Calculated properties

In experiments on AlAs (F-43m), the highest zone-centre phonon is 363 cm⁻¹ (zinc blende, Raman). Calculations on zinc-blende AlAs in F-43m with vdW-DF3-opt2 (remark: without LO-TO splitting) yield a maximum zone-center phonon frequency (no LO-TO splitting) of 350 cm⁻¹. As measured, Cs2NaFeCl6 (Fm-3m) has a highest zone-centre phonon of 299.7 cm⁻¹ (single crystal, 110 K, polarised Raman scattering). With revPBE+D3, we obtain for double perovskite Cs2NaFeCl6 in Fm-3m (remark: without LO-TO splitting) a maximum zone-center phonon frequency (no LO-TO splitting) of 275 cm⁻¹. Experiment gives PbMoO4 (I41/a) a highest zone-centre phonon of 866 cm⁻¹ (powder, Raman). With r2SCAN+D3, we obtain for wulfenite (lead(II) molybdate) (remark: D3 may have made this false; without LO-TO splitting) a maximum zone-center phonon frequency (no LO-TO splitting) of 887 cm⁻¹. Measurements on RbCl (Fm-3m) find a highest zone-centre phonon of 118 cm⁻¹ (film, far-infrared transmission). With revTPSS, we obtain for rock-salt RbCl in Fm-3m (remark: without LO-TO splitting) a maximum zone-center phonon frequency (no LO-TO splitting) of 102 cm⁻¹. As measured, ZnGa2O4 (Fd-3m) has a highest zone-centre phonon of 706 cm⁻¹ (powder, Raman). With PBE0, we obtain for spinel ZnGa2O4 in Fd-3m (remark: without LO-TO splitting) a maximum zone-center phonon frequency (no LO-TO splitting) of 718 cm⁻¹. Calculations on tetragonal sodium thioantimonate in P4̄2₁c, tetragonal with SCAN (remark: without LO-TO splitting) yield a maximum zone-center phonon frequency (no LO-TO splitting) of 387 cm⁻¹. Calculations on trigonal platinum diselenide (PtSe₂) in P3̄m1, trigonal with optB86b-vdW (remark: without LO-TO splitting) yield a maximum zone-center phonon frequency (no LO-TO splitting) of 213 cm⁻¹. Experimentally, ErPO4 (I41/amd) has a highest zone-centre phonon of 1058 cm⁻¹ (295 K, micro-Raman). Calculations on tetragonal erbium orthophosphate (ErPO₄) in I4₁/amd, tetragonal with revPBE (remark: without LO-TO splitting) yield a maximum zone-center phonon frequency (no LO-TO splitting) of 1002 cm⁻¹.